DFT results

Compound & Space group & Case & Method & Remark & Result & measured \\
\hline
SrAg4Ge2 & P2/m & neutral Ge vacancy, 28-atom cell & r²SCAN & - & average outward relaxation of the first-neighbor shell around the defect -0.047 Å; greatest distance moved by any host atom 0.089 Å & - \\
HfZr2TiO8 & C2/m & substitutional H on the O site (next to 1 Hf and 2 Zr), substituted fraction x = 1/24 & r2SCAN+D3(BJ)-ATM & doubtful: it includes the strain energy of another functional's geometry & ΔE_sub 5.6 eV & - \\
Mg2TiGa & P4/mmm & neutral Ti vacancy, supercell of 32 atoms & HSE & - & mean density of states in a window of roughly ±0.4 eV centred on E_F 0.405 states/eV per atom & - \\
ScAgSe2 & R3m & neutral Sc vacancy, supercell of 28 atoms & LDA & - & theoretical maximum gap around the Fermi energy 0.883 eV; theoretical HOMO-LUMO energy gap ΔE_HL 0.000 eV & - \\
TiMn4Sn & F-43m & neutral Ti vacancy, 24-atom host supercell, chemical potentials taken from the elemental phases & r²SCAN & doubtful: it includes the strain energy of another functional's geometry & formation enthalpy 3.7 eV & - \\
Nb4B2SnAs & P-6m2 & substitutional Mo on the Nb site (site 1 of 2), substituted fraction x = 1/16 & GGA-PBEsol & - & mean density of states in a window of roughly ±0.4 eV centred on E_F 0.354 states/eV per atom & - \\
Fe2Co4CGe2 & - & (101) film, about 12 Å thick ({111} on the underlying cubic axes), with Pt for the outermost Co & HSE & - & magnetic moment 1.0 Bohr magnetons per atom & - \\
Rb4AuBr3 & Cmmm & neutral Br vacancy (site 2 of 2), 32-atom host supercell, chemical potentials taken from the elemental phases & r²SCAN & - & formation enthalpy 4.4 eV & - \\
Sn4PbHgSe6 & C2/m & - & r²SCAN & - & volume 27 Å3/atom & - \\
SrRuAgP & P4/nmm & neutral Ru vacancy, 32-atom host supercell, chemical potentials taken from the elemental phases & r2SCAN-L & doubtful: it includes the strain energy of another functional's geometry & formation enthalpy 1.8 eV & - \\
CaScSb & I4/mmm & neutral Sc vacancy, 30-atom cell, from the pure elements & vdW-DF3-opt2 & doubtful: it includes the strain energy of another functional's geometry & formation enthalpy 0.7 eV & - \\
Ba3FeSn2O9 & P-3m1 & - & HISS & - & largest local spin magnetic moment μ_spin 3.904 μ_B & - \\
Ti6RuFe & - & (100) film, about 11 Å thick ({110} on the underlying tetragonal axes) & r²SCAN & - & theoretical VBM–CBM gap 0.0 eV & - \\
Sc4Au3Sn & R-3m & - & GGA-PBEsol & - & formation enthalpy -0.8 eV atom⁻¹ & - \\
WRh3 & P63/mmc & substitutional Pd on the W site, substituted fraction x = 1/6 & optPBE-vdW & - & mean density of states in a window of roughly ±0.4 eV centred on E_F 0.918 states/eV per atom & - \\
InGeS3 & P-31m & - & r2SCAN+D3(BJ) & - & average electron effective mass 0.20 m_e & - \\
Ta2NbIr & P42/mmc & neutral Ir vacancy, 32-atom host supercell, chemical potentials taken from the elemental phases & GGA-PBEsol & - & formation enthalpy 5.7 eV & - \\
HfZr2SnSe8 & P-3m1 & substitutional vanadium on the Hf site, substituted fraction x = 1/4 & optB88-vdW & doubtful: it includes the strain energy of another functional's geometry & ΔE_sub 2.6 eV & - \\
MgAg2Cu & I4/mmm & (100) surface, 4.0 Å film & HSE03 & doubtful: it includes the strain energy of another functional's geometry & surface formation energy 0.9 J/m2 & - \\
CuNbO3 & P-1 & - & GGA-PBEsol & - & bulk modulus B 54 GPa & - \\
LaPt(110) surface & Fm-3m & thickness t = 4.2 Å & r²SCAN & - & average distance from each atom to its closest neighbor 2.806 Å; slab thickness d between the centres of the outermost atoms 2.069 Å; minimum nearest-neighbour distance 2.806 Å & - \\
Pt4Zn3Ga & C2/m & substitutional Al on the Ga site, substituted fraction x = 1/4 & GGA-PBEsol & - & ΔE_sub -0.9 eV & - \\
zinc-blende ZnTe & - & substitutional Ti on the Zn site, substituted fraction x = 1/16 & r2SCAN+D3(BJ) & - & total magnetization of the cell 2 μ_B; largest local spin magnetic moment μ_spin 1.617 μ_B & - \\
y-Y2Si2O7 & - & substitutional B on the Si site (site 1 of 2), substituted fraction x = 1/8 & r2SCAN+rVV10 & - & theoretical maximum gap around the Fermi energy 4.844 eV; theoretical HOMO-LUMO energy gap ΔE_HL 1.013 eV & - \\
CaMnFeSi2 & I-4m2 & Cr substituting for Fe, 1 in 5 & GGA-PBEsol & - & mean density of states in a window of roughly ±0.4 eV centred on E_F 0.665 states/eV per atom; spin polarisation of the electronic states near the Fermi level -21.39 %; total magnetization of the cell 15.66 μ_B; largest local spin magnetic moment μ_spin 1.978 μ_B & - \\
ThCr2Si2-type BaRu2As2(101) surface & - & thickness t = 3.9 Å & GGA-PBEsol & doubtful: the gap is so narrow that the bands may be crossed or inverted & theoretical VBM–CBM gap 0.1 eV & bulk BaRu2As2 (I4/mmm): band gap = 0 eV (a metal, no gap) \\
ZrTiFe2Ir2Al2 & P-4m2 & - & r2SCAN-L & - & theoretical maximum gap around the Fermi energy 0.348 eV; theoretical HOMO-LUMO energy gap ΔE_HL 0.348 eV & - \\
PtAu3 & P-6m2 & - & r²SCAN & doubtful & mean density of states in a window of roughly ±0.4 eV centred on E_F 0.395 states/eV per atom & - \\
FeSc2SiGe & Imm2 & - & HISS & - & mean density of states in a window of roughly ±0.4 eV centred on E_F 0.236 states/eV per atom & - \\
In3BiSe(100) surface & P21/m & thickness t = 6.5 Å & HSE12 & doubtful: it includes the strain energy of another functional's geometry & surface formation energy 0.3 J/m2 & - \\
Na2TiF6 & P-31m & O substituting for F, 1 in 18 & GW (G₀W₀@r2SCAN) & - & theoretical maximum gap around the Fermi energy 5.147 eV; theoretical HOMO-LUMO energy gap ΔE_HL 5.147 eV & - \\
Sr2GeO4 & I4/mmm & neutral Ge self-interstitial, 35-atom host supercell, chemical potentials taken from the elemental phases & r²SCAN & doubtful: it includes the strain energy of another functional's geometry & formation enthalpy 6.7 eV & - \\